Sn2Mo2Se7S (Pm) by PBE+D3(BJ) -> average volume per atom 22.4 Å³ per atom
Pd₃PtGe₂Si₂ (Pm, No. 6) by DFT (PBE) -> average volume per atom 15.9 Å³ per atom
Cs₄Ga₃BSe₁₂ (P1, No. 1) by SevenNet-0 (machine-learned potential) -> average volume per atom 34.5 Å³ per atom
MgY₂NiCu (Cmmm, No. 65) by DFT (PBE) -> average volume per atom 21.1 Å³ per atom
MgGeNP (P3m1, No. 156) by MACE-MPA-0 (machine-learned potential) -> average volume per atom 16.7 Å³ per atom
TaNbP₂ (Cm, No. 8) by DFT-LDA -> average volume per atom 15.2 Å³ per atom
HfSn2Se6 (C2/m) by PBE+D3(BJ) -> average volume per atom 25.3 Å³ per atom
Nb₄SiGe₂Sn₃ (Imm2, No. 44) by DFT (PBEsol) -> average volume per atom 20.6 Å³ per atom
SnTi₂O₆ (C2, No. 5) by AM05 -> average volume per atom 18.9 Å³ per atom
CuPt-ordered Ga₂PAs by PET-MAD-S 1.6 (machine-learned potential) -> average volume per atom 21.5 Å³ per atom
Ti₂MnCo (P4/mmm, No. 123) by DFT (PBE) -> average volume per atom 13.1 Å³ per atom
alpha-quartz SiO₂ by DFT (PBEsol) -> average volume per atom 12.8 Å³ per atom; vs measured: volume 12.54 Å³/atom (diffraction)
antiperovskite Mn₃GaC by MACE-MPA-0 (machine-learned potential) -> average volume per atom 11.5 Å³ per atom; vs measured: volume 11.83 Å³/atom (diffraction)
Ag₃NbTeS₃ (R3m, No. 160) by DFT (PBE) -> average volume per atom 29.1 Å³ per atom
zinc-blende AlP (F-43m) by DFT-LDA -> average volume per atom 20.2 Å³ per atom
HfTi3Si2Ge2 (Fmmm) by DFT (PBE) -> average volume per atom 16.2 Å³ per atom